DFT results

Cs2BiF6 in #225 / HSE06 / calculated min. direct gap: 1.66 eV / calculated energy gap including spin-orbit interaction: 1.48 eV
Ruddlesden–Popper Sr3Ti2O7 in I4/mmm, on the r2SCAN structure / evGW0 / calculated bandgap: 4.07 eV; vs experiment: band gap 3.14 eV (powder, UV-visible diffuse reflectance)
La12MgSi5 in #71 / r²SCAN / magnetic moment per atom: 0.00 μB per atom
Ti5Ir4Pt in P4/mmm / r²SCAN / EFG tensor eigenvalue V_zz for Pt: -3.95 ×10²¹ V/m² / η_Q(Pt): 0.00
SnNS in #14 / HSE06 + SOC / intrinsic Seebeck coefficient along the direction of highest electrical conductivity at 900 K: -68 μV/K
NbVP in #62, neutral Vac_Nb, Nb-rich / r²SCAN (remark: ends as V on Nb's site beside a vacancy of V) / defect formation energy: 1.94 eV
ZrSiO4 (zirconium silicate) in #141, La_Zr-La_Zr associate / PBE0 / association energy (La_Zr⁻ + La_Zr⁻ ⇌ (La_Zr-La_Zr)²⁻, energy cost of separating the pair): -0.26 eV
NH4Al(CO3)(OH)2 (ammonium aluminum carbonate hydroxide) in #62, conduction electrons / r²SCAN + SOC / maximum power factor divided by relaxation time at room temperature: 3.7 ×10¹⁰ W/(m K² s)
B-tantala, As_O, site 8f at 0.11 0.45 0.97, in the growth that favours it most / r²SCAN with HSE06 band edges (remark: further charges may be stable) / E_form at the VBM (q = +1): 0.90 eV
double perovskite Sr2DyNbO6, V_Dy / r²SCAN with HSE06 band edges (remark: 4f levels left out) / (+/0) charge transition level above the VBM: 1.44 eV / (+/0) charge transition level below the CBM: 3.43 eV
Mg3Se2S in #9 / r²SCAN+rVV10 / S a-axis RMS displacement at 298 K: 0.109 angstrom / root mean square displacement (RMSD) of S along the crystallographic b axis at 298 K: 0.108 angstrom / rms displacement of S along c at 298 K: 0.108 angstrom
BaSi7N10 in #7, La_Ba, in the growth that favours it most / r²SCAN with HSE06 band edges (remark: further charges may be stable) / ΔH_f (E_F = E_VBM + E_g/2): 0.83 eV
zinkosite (zinc sulphate), O_i, in the growth that favours it most / r²SCAN with HSE06 band edges (remark: By its imaginary polar vibration the perfect crystal would distort at 0 K, and these numbers are for the undistorted form) / E_form at the VBM (q = +2): 0.85 eV
Pb2HgO2Cl2 in #12 / r²SCAN+rVV10 / O a-axis RMS displacement at 298 K: 0.108 angstrom / root mean square displacement (RMSD) of O along the crystallographic b axis at 298 K: 0.109 angstrom / rms displacement of O along c at 298 K: 0.112 angstrom / Cl a-axis RMS displacement at 298 K: 0.185 angstrom / root mean square displacement (RMSD) of Cl along the crystallographic b axis at 298 K: 0.131 angstrom / rms displacement of Cl along c at 298 K: 0.145 angstrom
Sr3PtGa3Ge2 in #189 / r²SCAN / EFG tensor eigenvalue V_zz for Pt: -6.84 ×10²¹ V/m² / η_Q(Pt): 0.00
Ba3Pd4Au4 in I-43m, 197Au Mössbauer spectrum / r²SCAN / ΔE_Q(Au): -3.31 mm/s / EFG tensor eigenvalue V_zz for Au: -31.2 ×10²¹ V/m² / η_Q(Au): 0.00
MnGa2Se2S2 in P1 / r²SCAN / Se a-axis RMS displacement at 298 K: 0.106 angstrom / root mean square displacement (RMSD) of Se along the crystallographic b axis at 298 K: 0.103 angstrom / rms displacement of Se along c at 298 K: 0.109 angstrom / S a-axis RMS displacement at 298 K: 0.105 angstrom / root mean square displacement (RMSD) of S along the crystallographic b axis at 298 K: 0.107 angstrom / rms displacement of S along c at 298 K: 0.099 angstrom
Rb2TbNpO6 in #225 / r²SCAN (remark: 4f levels left out) / formation energy per atom including spin-orbit coupling: -2.892 eV per atom
KAuCl2 in #166 / r²SCAN+rVV10 / EFG tensor eigenvalue V_zz for Au: -37.9 ×10²¹ V/m² / η_Q(Au): 0.00
PdPt4Cu4 in I4/mmm / r²SCAN / EFG tensor eigenvalue V_zz for Pt: 4.89 ×10²¹ V/m² / η_Q(Pt): 0.15
Zr2N2Se in #194, hole transport / HSE06 + SOC / thermopower at room temperature for a doping level of 1e+18 cm⁻³: 456 μV/K / thermopower at room temperature for a doping level of 1e+19 cm⁻³: 265 μV/K / thermopower at room temperature for a doping level of 1e+20 cm⁻³: 107 μV/K / thermopower at room temperature for a doping level of 1e+21 cm⁻³: 39 μV/K
MnNi2Pd6 in #12 / r²SCAN + SOC / magnetocrystalline anisotropy K: 0.17 MJ/m³ / magneto-crystalline anisotropy energy E_MCA: 0.044 meV per magnetic atom / magnetic anisotropy field H_K: 0.58 T / magnetic hardness parameter κ: 0.64 / upper bound on (BH)_max: 102 kJ/m³
GeF2 (germanium difluoride) in #19 / r²SCAN+rVV10 / Ge a-axis RMS displacement at 298 K: 0.136 angstrom / root mean square displacement (RMSD) of Ge along the crystallographic b axis at 298 K: 0.139 angstrom / rms displacement of Ge along c at 298 K: 0.132 angstrom / F a-axis RMS displacement at 298 K: 0.179 angstrom / root mean square displacement (RMSD) of F along the crystallographic b axis at 298 K: 0.161 angstrom / rms displacement of F along c at 298 K: 0.164 angstrom
Y3AlC3 in #51, conduction electrons / r²SCAN + SOC (remark: The undoped crystal's own electrons and holes change the coefficient by 10 μV/K or more up to 10²¹ per cm³ at 300 K, up to 10²¹ at 600 K and up to 10²¹ at 900 K, and the second set's often at heavier doping and lower temperature too. Those values, of which some even have their sign reversed, hang on the overlap, and on giving electrons and holes the same relaxation time. r2SCAN can close a real gap. HSE06 gives these bands no gap) / thermopower at 600 K for a doping level of 1e+18 cm⁻³: 0 μV/K